Simulation summary

| Crystal | Symmetry | System | Theory | Remark | Result | experiment |
|---|---|---|---|---|---|---|
| Pt5PdGe2Si | Cm | neutral Pt-on-Ge antisite, 27-atom cell | N12 | - | average DOS within approximately ±0.4 eV of the Fermi level 0.408 states/eV per atom | - |
| rhombohedral In3Ga4P3As4 | R3m, #160 | neutral In on the Ga site (site 4 of 4), 42-atom simulation cell, with respect to the elemental phases | LDA | doubtful: it includes the strain energy of another functional's geometry | formation enthalpy 0.18 eV | - |
| trigonal Mg2VI6 | P-31m, #162 | - | PET-OMat-S+D3(BJ) (machine-learned potential) | - | cell volume per atom 32.4 Å3/atom | - |
| Y4SiAs2Se | I-4m2 | (100) surface, 14.3 Å film | r2SCAN+D3(BJ) | - | electron work function 3.85 eV | - |
| orthorhombic Sr3As2 | Immm, #71 | - | r2SCAN+SOC | doubtful: it includes the strain energy of another functional's geometry | formation enthalpy -1.25 eV atom⁻¹ | Sr3As2 (phase not stated): formation enthalpy = -147.3 kcal/mol (298 K) |
| rhombohedral TaWMo4Al2 | R-3m, #166 | (11-20) surface plane, thickness t = 11.1 Å | r2SCAN+SOC | doubtful: it includes the strain energy of another functional's geometry | surface energy per unit area 2.45 J/m2 | - |
| tetragonal WPt6Au | P4/mmm, #123 | neutral W on the Au site, 32-atom simulation cell, with respect to the elemental phases | HSE06 | doubtful: it includes the strain energy of another functional's geometry | formation enthalpy -0.34 eV | - |
| NiSnBi | - | film with its surfaces parallel to the (11-20) planes, ≈8-Å-thick layer with the outermost Sn substituted by Sb, indices in the ordered crystal's lattice basis | HSE06 | - | calculated energy band gap 0.00 eV | - |
| rhombohedral B7P2As3Sb2 | R3m, #160 | N substitutional on P (site 1 of 2), 1 of 6 replaced | PBEsol | - | substitution energy 2.19 eV | - |
| LaAgGeTe3 | P21/m | - | r2SCAN+rVV10 | - | calculated maximum gap around the Fermi energy 1.142 eV; calculated E_LUMO − E_HOMO 1.142 eV | - |
| monoclinic MgAg2SiSSe3 | Cm, #8 | - | B3PW91 | - | calculated maximum gap around the Fermi energy 2.221 eV; calculated E_LUMO − E_HOMO 2.221 eV | - |
| L12 Ni3Ge | Pm-3m, #221 | (111) surface plane, thickness t = 8.1 Å | SevenNet-l3i5 (machine-learned potential) | - | surface energy per unit area 1.49 J/m2 | - |
| hexagonal ScAuGa | P-6m2, #187 | Cd substitutional on Ga, 1 of 12 replaced | HSE06 | doubtful | substitution energy 1.08 eV | - |
| orthorhombic Ru3RhAl8 | Immm, #71 | - | r2SCAN | - | average DOS within approximately ±0.4 eV of the Fermi level 0.309 states/eV per atom; ΔE_mix vs. I4/mmm RuAl2 and I4/mmm RhAl2 18.46 meV atom⁻¹ | - |
| monoclinic Ba2ZnAsSb | P21/m, #11 | (010) surface plane, thickness t = 11.5 Å | r2SCAN+SOC | doubtful: it includes the strain energy of another functional's geometry | surface energy per unit area 0.65 J/m2 | - |
| orthorhombic MgZn3O4 | Cmcm, #63 | Cu substitutional on Mg, 1 of 4 replaced | HISS | - | calculated maximum gap around the Fermi energy 3.829 eV; calculated E_LUMO − E_HOMO 3.829 eV; total spin magnetic moment of the cell 1 Bohr magnetons; largest single-site spin moment (m_max) 0.811 Bohr magnetons | Mg0.25Zn0.75O (alloy, wurtzite, P63mc): band gap = 3.8 eV (film, 300 K, optical absorption) |
| tetragonal MgCu2TiS4 | I-4, #82 | - | mBJ | - | hole eff. mass (directional harmonic avg.) 1.686 mₑ | - |
| monoclinic Mo2ReS5Te | Cm, #8 | atomically thin sheet, thickness of 2 layers | rVV10 | - | cleavage energy 0.49 J/m2 | - |
| Ba3Ti2S7 | I4/mmm | neutral Ti vacancy, 24-atom cell, from the pure elements | WC | doubtful: it includes the strain energy of another functional's geometry | formation enthalpy 7.27 eV | - |
| hexagonal LaB7C | P-6m2, #187 | - | WC | - | average DOS within approximately ±0.4 eV of the Fermi level 0.382 states/eV per atom | - |
| orthorhombic Mg2FeGa3 | Cmcm, #63 | - | PBEsol | - | cell volume per atom 15.7 Å3/atom | - |
| tetragonal LaCuZnGa2 | I-4m2, #119 | (100) surface plane, thickness t = 6.4 Å | LDA | - | electron work function 3.93 eV | - |
| tetragonal Zr5TiZn4 | P4/mmm, #123 | - | r2SCAN | - | a 3.295 Å; lattice parameter c 17.34 Å | - |
| rhombohedral ScRh3Si7 | R-3c, #167 | Zn substitutional on Si (9-fold site), 1 of 28 replaced | PBEsol | - | substitution energy 0.47 eV | - |
| Au2AgZn4 | R-3m | (0001) surface, 6.9 Å film | PBEsol | - | average DOS within approximately ±0.2 eV of the Fermi level 0.331 states/eV per atom | - |
| Mg4AuSn | R-3m | Zn substituting for Mg (10-fold site), 1 in 16 | LDA | - | average DOS within approximately ±0.4 eV of the Fermi level 0.370 states/eV per atom | - |
| tetragonal Nb4VGa3 | I4/mcm, #140 | (101) surface plane, thickness t = 11.1 Å | PBEsol | - | surface energy per unit area 2.42 J/m2 | - |
| hexagonal NbWIr6 | P-6m2, #187 | neutral H interstitial, 24-atom simulation cell, with respect to the elemental phases | PET-MAD-S 1.6 (machine-learned potential) | - | formation enthalpy 0.89 eV | - |
| rhombohedral Al7P5As2 | R3m, #160 | Te substitutional on As (site 1 of 2), 1 of 8 replaced | PBEsol | - | substitution energy 1.02 eV | - |
| orthorhombic La4NiGa3 | Pmm2, #25 | neutral La vacancy (17-fold site), 32-atom simulation cell, with respect to the elemental phases | HSE06 | doubtful: it includes the strain energy of another functional's geometry | formation enthalpy 2.71 eV | - |
| Ta4AlC3 MAX phase | - | P substitutional on C (site 2 of 2), dopant: P, 16.7% | MS-PBEl | - | average DOS within approximately ±0.4 eV of the Fermi level 0.321 states/eV per atom | - |
| tetragonal SnS | I4/m, #87 | - | r2SCAN | - | formation enthalpy -0.43 eV atom⁻¹ | SnS (Pnma): formation enthalpy = -100 kJ/mol (298 K) |